Calculated properties

Calculations on HfSiO4 in I41/amd (+3.6% uniaxial strain along [100], other dimensions held) with DFT-PBE yield a mean NN distance of 1.732 Å, a minimum first-shell distance around O of 1.648 Å and a maximum distance from O to its first-shell neighbors of 1.650 Å.

Calculations on thortveitite-type Mg2As2O7 with DFT-r2SCAN yield a lowest optical-branch frequency at the BZ center (negative for an imaginary mode) of -82.72 cm⁻¹.

With DFT-PBEsol, we obtain for Rb2OsCl3Br3 in Fmm2 a ρ_calc of 4.546 g/cm^3, a mean NN distance of 2.652 Å, an a of 10.09 Å, a b lattice parameter of 10.09 Å, a c of 10.15 Å and a ⟨d⟩ from the Rb site to its 12 NNs of 3.577 Å.

With DFT-PBEsol, we obtain for monoclinic WP2 (+6.75% shear strain between [010] and [001]) a N(E) within ~0.2 eV of E_F of 0.219 states/eV per atom, an energy difference ΔE with respect to the unstrained lattice of 15.69 meV per atom and a shear stress of 4.822 GPa.

With DFT-PBEsol, we obtain for a sheet of In2SeS a theoretical lowest direct bandgap of 1.842 eV.

With HSE06@PBE, we obtain for argutite (GeO2) a theoretical band-gap energy of 3.46 eV. In the lab, it shows a band gap of 4.68 eV (rutile, 10 K, optical absorption).

Calculations on zinc blende GeC in F-43m with DFT-PBEsol yield a cell volume per atom of 11.9 A^3/atom.

Calculations on SnPb3Ge4 in P-43m with DFT-PBE yield a N(E) within ~0.2 eV of E_F of 0.134 states/eV per atom.

With DFT-r2SCAN, we obtain for kesterite Cu2ZnSnSe4 in I-4 (remark: doubtful: so small a gap may close between the k-points) a theoretical band-gap energy of 0.06 eV. Experimentally, it has a band gap of 1.0 eV (kesterite, approximate value).

Calculations on K2CdZnP2 in P-6m2 with DFT-r2SCAN yield a bulk modulus K of 37 GPa.

Calculations on Ag2H6SeSO10 in P1 (on the lattice of Na2H6SeSO10) with vdW-DF-C09 (remark: doubtful) yield a hole effective mass (harmonic mean over directions) of 3.479 m0.

Calculations on ZnLiAl in P4mm with PET-MAD-S 1.6 (machine-learned potential) (remark: doubtful: the cell is unstable against strain in DFT) yield an elastic stiffness c11 of 82.61 GPa, an elastic stiffness c12 of 45.18 GPa, an elastic stiffness c13 of 17.45 GPa, an elastic stiffness c33 of 102.5 GPa and an elastic stiffness c44 of -14.78 GPa.

Calculations on MnGeTe2 in Pmmm with rSCAN (remark: doubtful: it includes the strain energy of another functional's geometry) yield an enthalpy of formation of -0.23 eV/atom.

With DFT-PBE, we obtain for Rb4HfPtBr12 in P-3m1 an enthalpy of formation of -1.46 eV/atom.

With DFT (LDA), we obtain for a sheet of GeBiSbTe4 (+3% uniaxial strain along a shortest lattice vector, other dimensions held) (remark: doubtful) a VBM depth below vacuum of 4.62 eV.

Calculations on Ge in Ia-3 (-1.5% biaxial strain in the (110) plane) with DFT-PBE yield a cell volume per atom of 21.8 A^3/atom. Measurements on unstrained Ge (Fd-3m) find a volume of 22.63 Å³/atom (diffraction).

Calculations on zinc-blende InP in F-43m (-2% biaxial strain in the (001) plane) with WC yield an electron effective mass m* of 0.03 m0. In the lab, unstrained InP (F-43m) shows an electron mass of 0.077 m_e (conductivity).

With DFT-r2SCAN, we obtain for HfSeTe in Cm (Cm order with 54% unlike pairs) (remark: doubtful: it includes the strain energy of another functional's geometry) an energy per atom referenced to the P3m1 atomic arrangement of 3.067 meV per atom.

With PET-MAD-S 1.6+D3(BJ) (machine-learned potential), we obtain for ordered In0.5Ga0.25Al0.25As in Pmm2 a shear modulus (VRH average) of 31.77 GPa, an isotropic Young's modulus in the Voigt–Reuss–Hill (VRH) scheme of 81.51 GPa, a polycrystalline Poisson's ratio ν (Hill average) of 0.283, a Vickers hardness (empirical model) of 4.797 GPa, a v_L (polycrystal) of 4.506 km s⁻¹ and a transverse wave speed c_T in a polycrystalline solid of 2.479 km s⁻¹.

Calculations on K2HgO2 in I4/mmm (+0.5% uniaxial strain along [110]) with PBE+SOC yield an energy difference ΔE with respect to the unstrained lattice of 0.100 meV per atom and a uniaxial stress (tension positive) of 0.296 GPa.

Calculations on a sheet of Sb4Se3Te3 with WC (remark: doubtful) yield an electron affinity (EA) of 4.49 eV.

Calculations on ordered Hf0.5Zr0.5O2 in P-4m2 with DFT-PBEsol yield a theoretical band-gap energy of 4.27 eV.

Calculations on a sheet of ordered Hg0.5Zn0.5Cl2 (+3% uniaxial strain in its plane, at right angles to a shortest lattice vector) with PBE+D3 yield an electron affinity (EA) of 5.04 eV.

Calculations on 21R-SiC (-0.8% biaxial strain in the (0001) plane) with Vashishta (force field) yield an energy difference ΔE with respect to the unstrained lattice of 1.911 meV per atom and an average in-plane stress (tensile positive) of -3.773 GPa.

With DFT-PBE, we obtain for Ba2ZrNbO6 in P4/mmm an a of 4.172 Å, a c of 8.362 Å, a ρ_calc of 6.329 g/cm^3, a mean NN distance of 2.243 Å, a minimum first-shell distance around O of 2.041 Å and a maximum distance from O to its first-shell neighbors of 2.140 Å.

Calculations on Ge2Bi2Te5 in R3m (-1.5% uniaxial strain along [1-100]) with rev-vdW-DF2 yield an a of 4.244 Å, a c of 54.20 Å, a ρ_calc of 7.010 g/cm^3, a mean NN distance of 2.974 Å, a minimum first-shell distance around Bi of 3.042 Å and a maximum distance from Bi to its first-shell neighbors of 3.287 Å. Experiment gives unstrained Ge2Bi2Te5 (trigonal, P-3m1) a density of 7.244 g/cm³ (calculated from lattice parameters).

Calculations on Li in Im-3m with DFT-PBEsol yield a cell volume per atom of 20.3 A^3/atom. In the lab, it shows a volume of 21.05 Å³/atom (20 K, diffraction).

Calculations on ScB2N3 in Amm2 with rev-vdW-DF2 yield a theoretical band-gap energy of 0.36 eV.

Calculations on ordered WS0.5Se1.5 in P-3m1 with GFN1-xTB (tight binding) yield a bulk modulus K of 57 GPa.

With SevenNet-0 (machine-learned potential), we obtain for Au2CoSn in Fm-3m (remark: not the ground state) a cell volume per atom of 18.2 A^3/atom.

With DFT (LDA), we obtain for HfC in P3m1 a N(E) within ~0.2 eV of E_F of 0.368 states/eV per atom.

With CHGNet 0.3.0 (machine-learned potential), we obtain for LaCoO2Se in Pmm2 (remark: doubtful: it relaxed to a cell whose proportions differ from the given one's by over 8%) a cell volume per atom of 17.2 A^3/atom.